First-principles data

compound	symmetry	method	bulk modulus in HSE06 [GPa]	shear modulus in HSE06 [GPa]	Young's modulus in HSE06 [GPa]	experimental value
TlPO₄	Cmcm, No. 63	HSE06 hybrid DFT	75	37	95	-
Ga₂MgGeN₄	I4̄2m, No. 121	HSE06 hybrid DFT	184	102	258	-
AlPO₄	Cmcm, No. 63	HSE06 hybrid DFT	130	100	238	bulk modulus = 118 GPa; AlPO4 (berlinite, P3121): shear modulus = 33 GPa (298 K, isotropic average, constant electric field)
BeAl2O4	P63mc	HSE06 hybrid DFT	235	166	402	BeAl2O4 (chrysoberyl, Pnma): bulk modulus = 242 GPa (single crystal, isothermal, pressure derivative assumed 4, static compression), shear modulus = 160 GPa (single crystal, 298 K, isotropic average); BeAl2O4 (Pnma): Young's modulus = 446 GPa
CuRbO₂	Cmcm, No. 63	HSE06 hybrid DFT	36	17	43	-
Pb₂BO₃Br	P321, No. 150	HSE06 hybrid DFT	31	14	37	-
Al₂CdGeN₄	Pmn2₁, No. 31	HSE06 hybrid DFT	190	103	262	-
Be₂MgP₂	P3̄m1, No. 164	HSE06 hybrid DFT	95	62	154	-
TlPrHgTe3	R3m	HSE06 hybrid DFT	31	14	36	-
YCaNaF₆	P3, No. 143	HSE06 hybrid DFT	83	45	115	-
CoBO₃	C2/c, No. 15	HSE06 hybrid DFT	297	205	500	-
dolomite-type MgSnB₂O₆	-	HSE06 hybrid DFT	151	89	223	-
KRe3O2N4	Amm2	HSE06 hybrid DFT	104	52	133	-
CuPN2	I-42d	HSE06 hybrid DFT	214	112	286	-
ilmenite-type NaNbO3	R-3	HSE06 hybrid DFT	85	42	108	NaNbO3 (Pbcm): bulk modulus = 157.5 GPa (298 K)
Bi₂YO₄Br	P4/mmm, No. 123	HSE06 hybrid DFT	72	41	103	-